First-principles data

La2O6PtZn [C2/m, monoclinic], lithium substitutional on zinc, sublattice concentration 1/4 / HSE06 (remark: doubtful: a missing or small moment may come from starting with too little spin, or none) / theoretical widest gap near the Fermi level 3.271 eV / theoretical gap between filled and empty levels 0.000 eV
AlRu2Si (110) [P4/mmm, tetragonal], 6.2 Å thin film / rVV10 (remark: doubtful) / density of states within about 0.2 eV of the Fermi level 0.703 states/eV per atom
hexagonal Gd2O3 [P-3m1], (11-20) surface, 3.7 Å film / PBEsol / theoretical band gap 2.42 eV [observed: bulk Gd2O3 (Ia-3): band gap 5.4 eV (at an unstated temperature)]
I2Mg2Se [R-3m, rhombohedral] / MACE-MPA-0+D3(BJ) (machine-learned potential) / bulk modulus 29 GPa
hexagonal FeMnP [P-62m, hexagonal], neutral phosphorus-on-iron antisite defect, 27-atom supercell, referenced to the pure elements / PBEsol / formation energy 1.90 eV
CGe3Sn4 [Cm, monoclinic] / PBEsol (remark: doubtful: the cell and its end members may not have kept one structure) / energy of mixing from SnGe and SnC in the C2/m structure 123.4 meV/atom
hexagonal close-packed aluminum (10-11), 15.3 Å thin film / r²SCAN+D3(BJ)-ATM / surface energy 1.12 J/m2 [observed: Al (Fm-3m): mean surface energy 1.14 J/m² (at 23-32% of melting temperature, possibly oxidized surface, void annealing)]
AuI4NaO12 [P1, triclinic], molybdenum substitutional on iodine (site 2 of 4), sublattice concentration 1/8 / r2SCAN / theoretical gap between filled and empty levels 0.789 eV